First-principles data

Ba₃BiAs₄ (space group Immm)
functional: HISS
min. optical phonon freq. at Γ (imag. as negative): 22.98 cm-1

IrSb (space group Fm3̄m)
functional: GGA-PBEsol
density of electronic states g(E) within roughly 0.2 eV on either side of the Fermi level: 0.541 states/eV per atom
average vF: 7.397 10⁵ m/s
Hill shear modulus: 42.95 GPa
Hill-averaged Young's modulus: 118.7 GPa
energy relative to the P63/mmc phase: 397.6 meV/atom
VRH Poisson's ratio: 0.382

Ba₂FeCu₃Ga₁₀ (space group Cm)
functional: r²SCAN
cell length a: 10.99 Å
cell parameter along the b axis: 7.066 Å
lattice parameter c: 8.285 Å
volumetric mass density: 6.785 g/cc
mean NN distance: 2.529 Å
angle between the a and c axes of the conventional cell: 112.0 deg

Cu₆V₂S₄TeSe₃ (space group Cm)
functional: HSE
calculated minimum vertical band gap: 1.819 eV

PtTaF₆ (space group C2/m)
functional: r²SCAN+rVV10
average volume per atom: 14 Å3/atom

Ruddlesden-Popper distrontium titanate (space group I4/mmm), +0.5% equibiaxial strain in (001)
functional: GGA-PBEsol
cell length a: 3.895 Å
lattice parameter c: 12.48 Å
volumetric mass density: 5.035 g/cc
mean NN distance: 2.101 Å
min. Ti–1NN distance: 1.948 Å
maximum first-shell Ti–neighbour separation r_max: 1.978 Å
observed: unstrained Sr2TiO4 (I4/mmm): density 4.7 g/cm³; unstrained Sr2TiO4 (K2NiF4 type, I4/mmm): a = 3.88, c = 12.6 Å (X-ray diffraction)

CoNiCu₄Al₄ (space group Cm), under 4.5 GPa pressure
functional: r²SCAN
density of electronic states g(E) within roughly 0.2 eV on either side of the Fermi level: 0.497 states/eV per atom

zincblende cadmium(II) selenide (space group F4̄3m), +1.6% equibiaxial strain in (110)
functional: AM05
electron effective mass: 0.05 mₑ
observed: CdSe (F-43m): electron mass 0.119 m_e (film, doped, 10.5 nm, 4.2 K, cyclotron resonance)

BaSrBi₄O₁₂ (space group C2/m), under biaxial strain of +1.6% in the (001) plane, other dimensions fixed
functional: GGA-PBEsol
hole eff. mass (directional harmonic avg.): 4.041 mₑ
E(ε) − E(0): 3.818 meV/atom
average of the two in-plane principal stresses (tension taken as positive): 2.571 GPa

Ga6Se5S (space group P3m1)
functional: rev-vdW-DF2
average volume per atom: 24 Å3/atom

Hf₂OsIn (space group P4/mmm)
functional: GGA-PBEsol
remark: doubtful
density of electronic states g(E) within roughly 0.2 eV on either side of the Fermi level: 0.655 states/eV per atom
average vF: 3.060 10⁵ m/s

Sn4C5 (space group C2/m)
functional: HSE
density of electronic states g(E) within roughly 0.2 eV on either side of the Fermi level: 0.485 states/eV per atom